Lattice constant a: calculated and measured

RhBO3 (R-3c). In the lab it is 4.615 Å (calcite). Calculations give 4.64 Å with GGA-PBEsol and 4.657 Å with r²SCAN.

CuAu-type LiBi. In the lab it is 3.361 Å (α, L1_0) and 3.368 Å (tetragonal). Calculations give 3.344 Å with r²SCAN, 3.33 Å with GGA-PBEsol and 3.36 Å with GGA-PBE.

chalcopyrite-type ZnGeP2. Experiment gives 5.47 Å (chalcopyrite). Calculations give 5.5 Å with GGA-PBE, 5.601 Å with BLYP and 5.47 Å with PBE0.

BaGe3 (P63/mmc). In the lab it is 6.829 Å (293 K, powder XRD). Calculations give 6.747 Å with GGA-PBEsol.